Computed values

Cd4 S1 Se2 Te1 (Pm) by DFT (PBEsol) (remark: without LO-TO splitting) -> highest zone-center phonon frequency 264 cm⁻¹
YNbO4 (P2/c), +0.8% biaxial strain in the (001) plane by PET-MAD-S 1.6 (machine-learned potential) -> volume 12.4 Å³ per atom [expt.: unstrained YNbO4 (C2/c): volume 12.36 Å³/atom (diffraction)]
Se3 Te1 Zr2, free-standing 2D crystal by DFT-LDA -> density of states within about 0.2 eV of the Fermi level 0.199 states/eV per atom
B5 N8 Sc3 (P3m1), keeping the Al3B5N8 lattice by r²SCAN+D3(BJ) -> density of states within about 0.4 eV of the Fermi level 0.239 states/eV per atom
W4S5Se3 (Pm) by GFN1-xTB (tight binding) (remark: doubtful: it relaxed to a cell whose proportions differ from the given one's by over 8%) -> calculated band gap 1.57 eV
In2 S1 Se1, free-standing 2D crystal by DFT (r2SCAN) (remark: doubtful) -> ionization potential 6.48 eV
spinel Co3O4, +1.5% axial strain in the [001] direction by DFT (PBE) (remark: doubtful) -> energy relative to the unstrained cell 0.491 meV/atom, uniaxial stress, positive in tension 1.409 GPa
Ag1 Cr1 O2 (C2/m), -2% (100) biaxial strain by DFT (PBEsol) -> lattice constant a 5.035 Å, lattice constant b 2.906 Å, lattice constant c 6.304 Å, density 7.048 g/cm³, mean distance to the nearest neighbour 1.988 Å, shortest distance from Ag to its first shell of neighbours 2.080 Å [expt.: unstrained Ag1 Cr1 O2 (R-3m): density 6850 kg/m³]
Al1 Bi1 O6 Sn2 (Fm-3m) by DFT (PBE) -> density of states within about 0.2 eV of the Fermi level 0.044 states/eV per atom
S2 Se2 Sn1 Zr1, free-standing 2D crystal, -1.2% in-plane biaxial strain by DFT (PBE) -> density of states within about 0.2 eV of the Fermi level 0.153 states/eV per atom, energy relative to the unstrained cell 2.953 meV/atom, mean in-plane stress, positive in tension -0.946 N/m
Al3 Cu3 O8 V1 (R-3m) by PBE+U -> net magnetic moment 0.07 μB per atom
Tb4CoP (P4/mcc) by DFT (PBE) -> lattice constant a 6.777 Å, lattice constant c 6.288 Å
Fe2 Mn1 (P-3m1) by MACE-MPA-0 (machine-learned potential) (remark: without LO-TO splitting) -> highest zone-center phonon frequency 228 cm⁻¹
orthorhombic GdScO3, (001) plane strained biaxially by +3%, remaining dimensions unchanged by MACE-MPA-0+D3(BJ) (machine-learned potential) -> energy relative to the unstrained cell 25.30 meV/atom, mean in-plane stress, positive in tension 10.14 GPa
HfSi2 (P6422) by DFT (PBE) -> volume 16.2 Å³ per atom [expt.: HfSi2 (Cmcm): volume 16.23 Å³/atom (diffraction)]
Cd2 I1 P1 (R3m), +3% axial strain in the [1-100] direction by r²SCAN+rVV10 -> calculated smallest direct gap 0.274 eV
B1 N1 O2, free-standing 2D crystal, uniaxial strain of +1% in the sheet plane, transverse to the shortest primitive vector by DFT-LDA (remark: doubtful) -> electron affinity 7.45 eV
O4 Ta1 V1 (Cmmm), (001) plane strained biaxially by +1.6%, remaining dimensions unchanged by DFT (PBE) -> mean distance to the nearest neighbour 2.019 Å, shortest distance from Ta to its first shell of neighbours 2.015 Å, longest distance from Ta to its first shell of neighbours 2.020 Å
O6 Sn1 Sr2 Ti1 (I4/m) by DFT (PBE) -> volume 12.9 Å³ per atom
Al1 N6 Sc5 (C2/m), -1.5% (001) biaxial strain by DFT (PBE) (remark: doubtful: the gap is so narrow that the bands may be crossed or inverted) -> calculated smallest direct gap 0.831 eV
cubic BaSnO3 (Pm-3m) by DFT (PBEsol) -> lattice constant a 4.125 Å, density 7.194 g/cm³, mean distance to the nearest neighbour 2.233 Å [expt.: a = 4.117 Å (cubic), density 7.24 g/cm³ (cubic, 298 K)]
Al2 Gd1 O6 Yb1 (P-3m1) by DFT (r2SCAN) (remark: 4f moments left out) -> net magnetic moment 0.70 μB per atom
Al1 In1 N3 Sc1 (Imm2) by SevenNet-l3i5+D3(BJ) (machine-learned potential) -> formation energy -0.99 eV per atom
Mg2HgSn2S5 (I4/mmm) by DFT (PBE) -> formation energy -0.69 eV per atom
Ti1 W4 (C2/m), -2.25% strain along [010], no Poisson relaxation by EAM (force field) -> energy relative to the unstrained cell 11.35 meV/atom, uniaxial stress, positive in tension -10.15 GPa
C1 Hf3 N3 V1 (I4mm), keeping the Hf3ZrCN3 lattice by DFT-LDA -> density of states within about 0.2 eV of the Fermi level 0.477 states/eV per atom
Al2 B3 Ga1 N6 (Amm2) by PET-OMAD-S+D3(BJ) (machine-learned potential) (remark: without LO-TO splitting) -> highest zone-center phonon frequency 1282 cm⁻¹
Ca2 O6 Sn1 Ti1 (P4/mmm), P = 3 GPa by DFT (PBEsol) (remark: doubtful) -> mean electron effective mass 0.63 electron masses
Al3As2Sb (P3m1), +1.5% biaxial strain in the (10-10) plane by DFT (PBEsol) -> calculated smallest direct gap 0.448 eV
high-temperature hexagonal CsCuCl3 by DFT (PBEsol) -> net magnetic moment 0.20 μB per atom
Fe1 Mn1 Ni4 Pd2 (P-4m2) by DFT (r2SCAN) -> density of states within about 0.2 eV of the Fermi level 0.505 states/eV per atom, spin polarisation near the Fermi level -45.91 %, largest spin moment on one atom 3.884 μB
Al2 Lu1 O6 Y1 (Imm2) by hybrid DFT (HSE06) -> calculated band gap 6.22 eV